## NiNbB in Pnma, #62
r²SCAN results
formation energy: -0.62 eV/atom

## HfLuO3F in Pc, #7
HSE06 results
calculated direct gap E_g^dir: 6.19 eV
theoretical density: 9.68 g/cc

## MgKBr3 in Pm, #6
G0W0 with the Bethe-Salpeter equation (from r²SCAN) results
calculated E_g^opt (G0W0+BSE): 6.06 eV
G0W0-BSE energy of the first direct exciton: 6.10 eV
calculated electron–hole binding energy counted in the optical gap E_opt: 0.81 eV

## Co2La in I41/amd, #141
r²SCAN results
formation energy: 0.06 eV/atom

## RbMnCoAs2 in P4/mmm
r²SCAN results
net magnetic moment μ: 0.00 μB/atom

## LiY2Tl in Fm-3m
r²SCAN results
modulus of rigidity: 30.6 GPa
Young's modulus (Y): 77 GPa

## SnBi2Tl2S6 in P-31m, #162
HSE06 results
calculated energy gap: 0.52 eV

## Be3K2S4 in Ibam, #72, NM calculation
PBE results
theoretical density: 2.24 g/cc
crystal binding energy relative to isolated atoms: 3.93 eV/atom

## Co4Fe8Ce in I4/mmm, #139
r²SCAN results
theoretical density: 8.07 g/cc
crystal binding energy relative to isolated atoms: 4.69 eV/atom
DOS at the Fermi level: 0.704 per eV per atom

## FeNi2OF5 in P-421m, #113
r²SCAN+U results
largest altermagnetic band splitting: 0.44 eV
avg. altermagnetic splitting ΔE_avg: 0.099 eV
E(lowest non-altermagnetic order) − E(lowest altermagnetic order): 1.3 meV per magnetic atom

## RuPSe in P21/c, #14
G₀W₀@r²SCAN results
lowest direct r2SCAN+G0W0 bandgap: 1.24 eV
ΔE_g (direct minus fundamental, G0W0 from r²SCAN): 0.58 eV

## IrKCl2F4 in C2/c, #15
r²SCAN results
theoretical density: 4.00 g/cc
ΔE vs. competing phases: 9 meV/atom
crystal binding energy relative to isolated atoms: 3.51 eV/atom

## SnZrS3 in Pnma, #62, start: r²SCAN
G₀W₀@r²SCAN results
lowest direct r2SCAN+G0W0 bandgap: 1.80 eV
ΔE_g (direct minus fundamental, G0W0 from r²SCAN): 0.00 eV
experiment: band gap = 1.21 eV (powder, optical measurement)

## KBCl4 in I-42m
r²SCAN results
net magnetic moment μ: 0.00 μB/atom

## CrPdKF6 in C2, #5
r²SCAN+U results
largest atomic magnetic moment: 2.35 μB
μ_0M_s: 0.08 T
energy of the lowest non-ferromagnetic order relative to the ferromagnetic state: -34 meV per magnetic atom

## AlCoMnV in P42/mmc, #131
r²SCAN results
theoretical density: 6.47 g/cc
ΔE vs. competing phases: 68 meV/atom
crystal binding energy relative to isolated atoms: 4.39 eV/atom
DOS at the Fermi level: 0.52 per eV per atom

## SnCo4Zr3 in I4/mmm, #139
r²SCAN results
volume: 16.1 Å³/atom

## As2S3 in C2
r²SCAN+rVV10 results
theoretical density: 3.40 g/cc
ΔE vs. competing phases: 9 meV/atom
crystal binding energy relative to isolated atoms: 3.23 eV/atom
experiment: As2S3 (phase not stated): density = 3.43 g/cm³ (300 K), cohesive energy = 3.32 eV per atom (heats of formation)

## FeSc2O4(OH) in Cc
r²SCAN results
formation energy: -2.71 eV/atom

## Zr4Ni3S8 in Cm, #8
r²SCAN results
net magnetic moment μ: 0.00 μB/atom

## AuTl2SbSe4 in I-42m, #121
r²SCAN+rVV10 results
formation energy: -0.20 eV/atom

## CdCaLi4O4 in P-3m1, #164
r²SCAN+rVV10 results
net magnetic moment μ: 0.00 μB/atom

## BiLaOSe2 in P-3m1, #164
HSE06 results
calculated energy gap: 1.82 eV

## AuCs4I3 in Pm-3m, #221
r²SCAN+rVV10 results
formation energy: -1.36 eV/atom